First-principles data

According to vdW-DF-cx, monoclinic CaCs2Mn2Te4 (space group C2/m, No. 12) (+2.4% isotropic strain within the (010) plane) has a largest spin moment on one atom of 4.428 μB. According to HLE16, orthorhombic BaCaMnO4 (space group Fmm2, No. 42) has a largest spin moment on one atom of 3.348 μB. At the rev-vdW-DF2 level, AgCoCl3 (space group Cmc21) shows a largest spin moment on one atom of 2.401 μB. At the RS-DDH level, rhombohedral NiO (space group R-3m, No. 166) (uniaxially strained by -0.75% along [1-100]) shows a largest spin moment on one atom of 1.581 μB. In the lab, unstrained NiO (R-3m) shows an ordered moment of 1.94 μB (for Ni, 2 K, neutron powder diffraction).